wurtzite GaN [P63mc]; PET-OMAD-S+D3(BJ) (machine-learned potential); cell volume per atom: 11.2 A^3/atom; vs experiment: volume 11.52 Å³/atom (diffraction)
trigonal Hf2PtSe8Sn [P3m1, No. 156]; r2SCAN; electron band mass: 0.47 mₑ
orthorhombic Nb8Sn [Fmmm, No. 69]; SevenNet-l3i5 (machine-learned potential); lowest optical phonon frequency at Γ (imaginary shown as negative): 61.90 cm⁻¹
trigonal CaO6Rh2 [P-31m, No. 162]; r2SCAN; spin polarization around the Fermi energy: -96.93 %; maximum site-projected spin moment: 0.905 Bohr magnetons
AgCuNi2O4 [P-6m2]; PET-OMat-S (machine-learned potential); lowest optical phonon frequency at Γ (imaginary shown as negative): 41.20 cm⁻¹
InAlNSb [P2221]; MACE-MPA-0 (machine-learned potential) (remark: without LO-TO splitting); highest optical phonon frequency at Γ: 589 cm⁻¹
Cd4S3Te [R3m]; r2SCAN; E_form: -0.72 eV atom⁻¹
tetragonal In2O2SnTi5 [I4/mmm, No. 139]; HSE06; E_form: -0.97 eV atom⁻¹
tetragonal Cd2MgSe4Zn [P-42m, No. 111]; PBEsol; lowest optical phonon frequency at Γ (imaginary shown as negative): 41.29 cm⁻¹
MgZnSSe [P-4m2]; PBEsol; E_form: -1.01 eV atom⁻¹
monoclinic AuBi3Ni [P2_1/m, No. 11], sheared by +6.75% between the [010] and [001] axes; HSE06; calculated energy band gap: 0.00 eV
CoNiCuAl3 [P3m1]; PBEsol; lowest optical phonon frequency at Γ (imaginary shown as negative): 127.0 cm⁻¹; basal-plane ρe-ph at 300 K: 8.396 μΩ-cm; phonon-limited resistivity along the c axis at 300 K: 10.02 μΩ-cm; electron-phonon coupling strength λ: 0.209; mean free path of electrons at 300 K: 17.42 nm
cubic Cd3MgS4 [P-43m, No. 215], (001) biaxial strain, ε = -1.6%; PET-OMat-S (machine-learned potential); strain-induced change in total energy: 2.161 meV atom⁻¹; average in-plane stress (tensile positive): -0.851 GPa
tetragonal Ge3Si5 [P-4m2, No. 115], (110) biaxial strain, ε = +2.4%; GFN1-xTB (tight binding); cell volume per atom: 23.4 A^3/atom
monoclinic CdPd6Pt3Tl2 [C2/m, No. 12]; r2SCAN; avg. distance from Cd to its 12 NNs: 2.850 Å; avg. distance from Tl to its 12 NNs: 2.856 Å
trigonal Au9CdIn2 [P-3m1, No. 164]; r2SCAN; mean density of states in a window of roughly ±0.4 eV centred on EF: 0.295 states/eV per atom